When Sc₂TiN₃ [Immm] is calculated with DFT-PBE, the ΔE_f is -1.9 eV/atom. We ran DFT-PBEsol on MgIn2S4 [Fd-3m] and found that its ΔE_f is -0.8 eV/atom. When Li₄GeS₄ [Cmcm] is calculated with vdW-DF, the ΔE_f is -1.2 eV/atom. In the lab, CuAsS (Pnma) shows a formation enthalpy of -0.2215 eV/atom (298 K, EMF with Cu+ solid electrolyte). When lautite (CuAsS) [Pnma] is calculated with DFT (r2SCAN) (remark: doubtful: it includes the strain energy of another functional's geometry), the ΔE_f is -0.3 eV/atom. When VNbO₄ [I4₁md] is calculated with DFT-PBE (remark: doubtful: it includes the strain energy of another functional's geometry), the ΔE_f is -2.5 eV/atom. Experimentally, SnO2 (tetragonal, P42/mnm) has a formation enthalpy of -580.7 kJ/mol (298 K). We ran RPBE on cubic SnO₂ [Pa-3] (remark: doubtful: it includes the strain energy of another functional's geometry) and found that its ΔE_f is -1.4 eV/atom. When Fe₂CoCu [Pmmm] is calculated with PET-OMat-S (machine-learned potential), the ΔE_f is 0.1 eV/atom. When Al3In2Ga3N8 [P-4] is calculated with MACE-MPA-0 (machine-learned potential), the ΔE_f is -0.7 eV/atom. We ran PBE+D3(BJ) on AlGa₂B₃N₃As₃ [P-62m] and found that its ΔE_f is 0.1 eV/atom. When Cs4CdPb3Br12 [Im-3m] is calculated with DFT (r2SCAN), the ΔE_f is -1.6 eV/atom. We ran SevenNet-0 (machine-learned potential) on a 2D sheet of MoReS₃Se [Pm] (layer count 1) (remark: doubtful: it includes the strain energy of another functional's geometry) and found that its ΔE_f is -0.6 eV/atom. We ran DFT-PBEsol on Ga₃As₂PO₁₂ [C2] and found that its ΔE_f is -1.7 eV/atom. When InGaSeTe [R3m] is calculated with r2SCAN+D3(BJ) (remark: doubtful: it includes the strain energy of another functional's geometry), the ΔE_f is -0.5 eV/atom. When ordered WGe₀.₅Si₁.₅ [Amm2] is calculated with DFT-PBEsol (remark: doubtful: it includes the strain energy of another functional's geometry), the ΔE_f is -0.3 eV/atom. We ran DFT (LDA) on a 2D sheet of Mo₄SeS₅Te₂ and found that its ΔE_f is -0.8 eV/atom. When ordered Hf₀.₅Ti₁.₅N [Amm2] is calculated with DFT-PBEsol, the ΔE_f is -1.4 eV/atom. We ran DFT (LDA) on a 2D sheet of ordered In₀.₅Ga₀.₅Se [P-3m1] (layer count 1) (remark: doubtful: it includes the strain energy of another functional's geometry) and found that its ΔE_f is -0.5 eV/atom. As measured, ZnO (P63mc) has a formation enthalpy of -348.28 kJ/mol (298.15 K). We ran DFT (LDA) on wurtzite ZnO [P6₃mc] (remark: doubtful: it includes the strain energy of another functional's geometry) and found that its ΔE_f is -1.7 eV/atom. When Sr2HfTiO6 [I4/m] is calculated with DFT (LDA) (remark: doubtful: it includes the strain energy of another functional's geometry), the ΔE_f is -3.6 eV/atom. We ran PBEsol+D3(BJ) on InGa₄PSb₄ [Cm] (remark: doubtful: it includes the strain energy of another functional's geometry) and found that its ΔE_f is -0.1 eV/atom. We ran DFT-PBE on Ni₂PSbS₂ [P2₁] and found that its ΔE_f is -0.3 eV/atom. We ran SCAN on PbTaSi₂C₂Ge₂ [P2] (remark: doubtful: it includes the strain energy of another functional's geometry) and found that its ΔE_f is 0.5 eV/atom. When Cs₂TiBrI₄Cl [Cm] is calculated with optB88-vdW, the ΔE_f is -1.7 eV/atom. When 1T-PtSe₂ [P-3m1] is calculated with rev-vdW-DF2, the ΔE_f is -0.4 eV/atom. We ran DFT (r2SCAN) on HfSnSe₃Te [P3m1] (remark: doubtful: it includes the strain energy of another functional's geometry) and found that its ΔE_f is -0.8 eV/atom. When a 2D sheet of BiSbSe₃ [R3m] (layer count 1) is calculated with PET-OMat-S+D3(BJ) (machine-learned potential), the ΔE_f is -0.3 eV/atom. When RuCuAl₄ [P4/nmm] is calculated with r2SCAN+SOC (remark: doubtful: it includes the strain energy of another functional's geometry), the ΔE_f is -0.3 eV/atom. We ran DFT-PBEsol on WSiC₂ [P6₃mc] and found that its ΔE_f is 0.3 eV/atom. We ran LAK on Cs₄Au₇Sn₂ [R-3m] (remark: doubtful: it includes the strain energy of another functional's geometry) and found that its ΔE_f is -0.5 eV/atom. When Hf₂ZrWC₄ [C2/m] is calculated with PET-MAD-S 1.6 (machine-learned potential), the ΔE_f is -0.8 eV/atom. We ran r2SCAN+rVV10 on NbW2S4Se2 [Cm] (remark: doubtful: it includes the strain energy of another functional's geometry) and found that its ΔE_f is -1.0 eV/atom. When BiSb3S4Br4 [Pm] is calculated with PBE+D3(BJ), the ΔE_f is -0.7 eV/atom.